Computed values

ClK (-2.4% biaxial strain in the (001) plane) was studied in PBE+D3(BJ), where its volume per atom equals 29.7 Å3/atom. As measured, unstrained ClK (Fm-3m) has a volume of 30.94 Å³/atom (diffraction). Cr$_4$Ga$_2$Gd (space group P4$_2$/mnm) was studied in PBE+U, where its volume per atom equals 16.1 Å3/atom. Within r2SCAN meta-GGA, Cu$_3$Mo (space group P$\bar{6}$m2) is found to have a volume per atom of 12.8 Å3/atom. corundum-type In2O3 (space group R-3c) (+1% biaxial strain in the (0001) plane) was studied in PET-OMAD-S (machine-learned potential), where its volume per atom equals 12.9 Å3/atom. When unstrained In2O3 (R-3c) is measured, the volume is 12.61 Å³/atom (diffraction). Within DFT (PBE), Ba$_2$NbO$_6$Sc (space group P4/mmm) is found to have a volume per atom of 14.4 Å3/atom. B2 YZn (space group Pm$\bar{3}$m) (+2% biaxial strain in the (111) plane) was studied in DFT (PBEsol), where its volume per atom equals 22.5 Å3/atom. Experimentally, unstrained YZn (Pm-3m) has a volume of 22.90 Å³/atom (diffraction). Within DFT (PBE), As$_5$Ga$_4$In$_4$N$_3$ (space group P3m1) is found to have a volume per atom of 21.7 Å3/atom. GeNi$_3$PtSi$_3$ (space group Pm) (at 2 GPa) was studied in MACE-MPA-0 (machine-learned potential), where its volume per atom equals 13.2 Å3/atom. Gd2SiMoO8 (space group I-4) (+0.75% biaxial strain in the (001) plane) was studied in CHGNet 0.3.0 (machine-learned potential), where its volume per atom equals 12.5 Å3/atom. Within PBE+D3(BJ), monoclinic InSe (space group C2/m) (at 1 GPa) is found to have a volume per atom of 25.0 Å3/atom. Within PET-OMat-S (machine-learned potential), CoPt3GeSi3 (space group Pm) (-0.75% uniaxial strain along [100]) is found to have a volume per atom of 14.7 Å3/atom. Within PET-MAD-S 1.6 (machine-learned potential), Ca$_2$FN (space group P$\bar{3}$m1) is found to have a volume per atom of 15.6 Å3/atom. Within r²SCAN+rVV10, Na$_4$PtRuSb$_4$ (space group C2/m) (+2.25% uniaxial strain along [010]) is found to have a volume per atom of 25.1 Å3/atom. BiS$_2$Tl (space group R$\bar{3}$m) was studied in SevenNet-0 (machine-learned potential), where its volume per atom equals 28.0 Å3/atom. Measurements on it find a volume of 26.59 Å³/atom (295 K, diffraction). Within optB88-vdW, ZrTiGe2Si2 (space group C2) is found to have a volume per atom of 16.9 Å3/atom. Within r2SCAN meta-GGA, Na$_2$NbO$_6$Ta (space group P4/mmm) is found to have a volume per atom of 12.3 Å3/atom.